Experimentally, Fe2Y2CSi2 (C2/m) has a band gap of 0 eV (a metal, no gap).
Task: estimate the LDA result for Fe$_2$Y$_2$CSi$_2$ (C2/m, #12).
Answer: calculated band gap 0.00 eV

Task: estimate the HSE06+D3 result for silver tricyanomethanide (Ima2, #46) (remark: without LO-TO splitting).
Answer: highest zone-center phonon frequency 2390 cm⁻¹

Q: What does AM05 give for the lead zinc tin selenide Pb$_2$ZnSnSe$_4$ (R$\bar{3}$m, #166)?
A: The calculated band gap is 0.00 eV.

Q: What does CAM-B3LYP give for Ba2AlTaO6 (Fm-3m) (+0.5% uniaxial strain along [001])?
A: The calculated band gap is 8.31 eV.

Task: estimate the HSE06 result for intermetallic Ru$_5$Cu (P$\bar{6}$m2, #187).
Answer: calculated band gap 0.00 eV

Q: What does r2SCAN+rVV10 give for Mn4SSe3 (Cm) (on the lattice of Zn4SSe3)?
A: The calculated band gap is 0.00 eV.

Task: estimate the r2SCAN result for intermetallic TiRh$_2$ (Cmmm, #65) (remark: without LO-TO splitting).
Answer: highest zone-center phonon frequency 277 cm⁻¹

Q: What does r2SCAN give for the beryllium zinc cadmium selenide Be$_4$ZnCd$_3$Se$_8$ (P1, #1)?
A: The density is 5.141 g/cm³, the mean distance to the nearest neighbour is 2.328 Å, the lattice constant a is 6.461 Å, the lattice constant b is 6.741 Å, the lattice constant c is 7.939 Å and the mean distance from Zn to its 4 nearest neighbours is 2.483 Å.

Q: What does optB86b-vdW give for VMoS$_2$Se$_2$ (P3m1, #156) (at 3 GPa)?
A: The volume is 17.8 Å³ per atom.

Q: What does r2SCAN+rVV10 give for ordered Mg$_{0.75}$Cd$_{0.25}$O (Cmmm, #65) (at 5 GPa)?
A: The calculated band gap is 3.20 eV.

Q: What does PET-MAD-S 1.6 (machine-learned potential) give for CuFr$_5$O$_2$Te (P4/mmm, #123) (-3% biaxial strain in the (110) plane)?
A: The volume is 37.9 Å³ per atom.

Task: estimate the HISS result for Al5P2AsBi2 (I-4m2) (on the lattice of Al5P2AsSb2).
Answer: calculated band gap 1.13 eV

Task: estimate the PBEsol result for CsRhSe2 (P-3m1) (remark: doubtful).
Answer: mean electronic relative permittivity 12.43, mean lattice thermal conductivity at 300 K 4.399 W/(m K), lattice thermal conductivity across the c axis at 300 K 5.556 W/(m K), lattice thermal conductivity along the c axis at 300 K 2.087 W/(m K), mean lattice thermal conductivity at 300 K with a single isotope of each element 4.466 W/(m K) and long-wavelength refractive index (mean over directions) 3.525

Q: What does PBEsol give for the silver antimonide Ag$_3$Sb (Pmmn, #59) (+2.25% biaxial strain in the (010) plane, other dimensions held) (remark: without LO-TO splitting)?
A: The highest zone-center phonon frequency is 132 cm⁻¹.

Q: What does PET-OMat-S (machine-learned potential) give for NbAlSrBaO$_6$ (F$\bar{4}$3m, #216)?
A: The shear modulus (Hill average) is 95.84 GPa, the Young's modulus (Hill average) is 239.9 GPa, the highest zone-centre vibration of the computed cell is 763.3 cm⁻¹, the Poisson's ratio (Hill average) is 0.251, the longitudinal speed of sound in a polycrystal is 7.080 km/s and the transverse speed of sound in a polycrystal is 4.080 km/s.

Q: What does HISS give for intermetallic LaScGa$_2$ (P4/mmm, #123) (+1% uniaxial strain along [001])?
A: The density of states within about 0.2 eV of the Fermi level is 0.431 states/eV per atom and the mean Fermi velocity is 5.348 10⁵ m/s.

Task: estimate the B3PW91 result for Hg$_7$MgSSe$_7$ (P3m1, #156).
Answer: calculated band gap 0.28 eV

Task: estimate the PBEsol result for LaNi4Zn2 (I4/mmm).
Answer: elastic constant C33 193.7 GPa, elastic constant C44 46.04 GPa, Poisson's ratio (Hill average) 0.345, longitudinal speed of sound in a polycrystal 4.702 km/s, transverse speed of sound in a polycrystal 2.287 km/s and elastic Debye temperature 318.5 K

Task: estimate the MACE-MPA-0 (machine-learned potential) result for intermetallic ScTi$_3$Ag$_4$ (I4mm, #107).
Answer: bulk modulus 108 GPa

Task: estimate the HSE06 result for GaCaSiN (P4/nmm, #129).
Answer: volume 17.0 Å³ per atom

Q: What does PBEsol give for TiHfCSb (P$\bar{6}$m2, #187)?
A: The density of states within about 0.2 eV of the Fermi level is 0.560 states/eV per atom, the shear modulus (Hill average) is 63.10 GPa, the Young's modulus (Hill average) is 166.1 GPa, the elastic constant C11 is 204.9 GPa, the elastic constant C12 is 139.5 GPa and the elastic constant C13 is 103.2 GPa.

Q: What does PBEsol give for ε1-copper germanide (+1.5% biaxial strain in the (001) plane) (remark: doubtful)?
A: The energy relative to the unstrained cell is 2.890 meV/atom.

Q: What does r2SCAN give for Ca2AlSbO6 (C2/m)?
A: The calculated smallest direct gap is 4.046 eV.

Task: estimate the PBEsol+DMFT result for Ti$_3$HfCN$_3$ (Pm$\bar{3}$m, #221).
Answer: largest lasting moment of a d shell in the paramagnet 0.079 μB, largest instantaneous moment of a d shell 1.456 μB and mass enhancement of the quasiparticles 1.146

Q: What does HSE06 give for Cs4BaSr3Bi4 (I-42m) (+1.6% biaxial strain in the (001) plane)?
A: The volume is 52.9 Å³ per atom.

Q: What does r2SCAN give for intermetallic LaIrRh (Imma, #74)?
A: The density of states within about 0.2 eV of the Fermi level is 0.496 states/eV per atom, the Drude plasma energy (mean over directions) is 3.131 eV and the resistivity times mean free path, ρλ (mean over directions) is 22.08 10⁻¹⁶ Ω m².

Task: estimate the PBEsol result for the rubidium silver zirconium fluoride RbAgZrF$_6$ (P312, #149).
Answer: static dielectric constant 7.3

Task: estimate the rev-vdW-DF2 result for ordered Sr$_{0.5}$Ca$_{0.5}$I$_2$ (P2/m, #10) (+1% biaxial strain in the (100) plane).
Answer: volume 43.5 Å³ per atom

Q: What does PBEsol give for Hf$_3$Si$_3$N$_8$ (R$\bar{3}$m, #166)?
A: The volume is 10.7 Å³ per atom.

Q: What does PBEsol give for RbMg4Sb3 (P4/mmm) (at 2 GPa) (remark: doubtful)?
A: The mean electronic relative permittivity is 9.840 and the long-wavelength refractive index (mean over directions) is 3.137.

Q: What does CHGNet 0.3.0+D3(BJ) (machine-learned potential) give for ordered In$_{1.5}$Al$_{0.5}$S$_3$ (Cm, #8) (+1.2% shear strain between [100] and [010]) (remark: doubtful: the cells may differ in a second way, such as a distortion that only some of them made, so their differences needn't come from the stated change)?
A: The energy relative to the unstrained cell is -0.192 meV/atom and the shear stress is 0.050 GPa.

Task: estimate the r2SCAN result for ordered Nb$_3$Mo$_{0.5}$W$_{1.5}$ (Amm2, #38) (remark: without LO-TO splitting).
Answer: highest zone-center phonon frequency 246 cm⁻¹